Formula  Space group  Case  measured  Theory  Remark  Average volume per atom [Å³/atom]
Fe₄MoTa  P-3m1  +1.2% (0001) biaxial strain  -  PBEsol  doubtful  12.2
GaInAg₂S₄  I-42m  -  -  PBEsol  -  22.5
Eu2Rh2Al8SiGe3  I4mm  at 4 GPa  -  MACE-MPA-0 (machine-learned potential)  -  17.8
NiCaF₆  R-3  -  -  SCAN+rVV10  -  12.2
Pt₆MnCr  P4/mmm  -1% (110) biaxial strain  -  PBEsol  -  14.3
C₇H₇NO₃Te  P-1  -  -  rVV10  -  10.7
C₇H₇ClO₄  P-1  pressure: 2 GPa  C7H7ClO4 (P-1) at ambient pressure: volume 10.36 Å³/atom (120 K, diffraction)  r2SCAN+D3(BJ)  -  9.0
SnMg₂SiAs₄  I-4  +1% (100) biaxial strain  -  LDA  -  24.9
C₅H₄Br₂OS₂  C2/c  pressure: 1 GPa  C5H4Br2OS2 (C2/c) at ambient pressure: volume 15.00 Å³/atom (100 K, diffraction)  HSE06+D3(BJ)  -  13.8
PtNi7  P-6m2  -  -  r2SCAN  -  11.3
Rh₈HfAg₃  P3m1  -  -  BEEF-vdW  -  16.3
Bi₂Pb₇  P-31m  -1.6% (0001) biaxial strain  -  PBEsol  -  29.7
Zn₂GaFe₅  P4/mmm  -  -  SevenNet-0 (machine-learned potential)  -  12.6
MoCaO₄  I4₁/a  pressure: 16 GPa  MoCaO4 (I41/a) at ambient pressure: volume 12.98 Å³/atom (diffraction)  PBEsol  -  11.1
Ru₃Mn  Pmmn  -  -  PBEsol  -  12.6
BiCsF₄  C2  -  -  HSE06  doubtful: it relaxed to a cell whose proportions differ from the given one's by over 8%  21.9
SnSrF₆  R-3m  -  -  PBEsol  -  13.8
ScGe₂BiTe₅  P3m1  -2% (0001) biaxial strain  -  r2SCAN+rVV10  -  28.9
Ga₂SrBaF₁₀  C2  -  -  PET-MAD-S 1.6 (machine-learned potential)  -  15.9
HfZn7  Fm-3m  -  -  AM05  -  15.0
Al₂Fe₂La₂C  C2/m  -  -  r2SCAN  -  19.0
Ti2ZrRuN4  P-6m2  at 6 GPa  -  r2SCAN  -  10.3
CoNiHf3Si4  Cm  -  -  PET-OMat-S (machine-learned potential)  -  15.1
Hf3NiP  Cmcm  -  -  BEEF-vdW  -  18.7
Cu2HgSnTe4  I-42m  +2.4% uniaxial strain along [001]  -  r2SCAN  -  30.5
Cu₂GeSe₃  Cmc2₁  -0.5% (010) biaxial strain  unstrained Cu2GeSe3 (Cc): volume 21.48 Å³/atom (293 K, diffraction)  r2SCAN  -  21.4
Al₂CS  I-42d  -  -  HSEsol  -  14.9
SnPtU  P-62m  under uniaxial strain of +1% in the [1-100] direction  unstrained SnPtU (F-43m): volume 24.14 Å³/atom (diffraction)  PBEsol  -  21.3
ScFeLa₂Se₆  Fm-3m  pressure: 2 GPa  -  CHGNet 0.3.0 (machine-learned potential)  -  22.3
NiLaO₆Cl  P312  -  -  mBEEF  not the ground state  11.9
Ga3AlSe3S  P3m1  +0.75% biaxial strain in the (0001) plane  -  PET-MAD-S 1.6+D3(BJ) (machine-learned potential)  -  23.9
HfTi3N2  P4mm  -  -  HSE06  -  12.9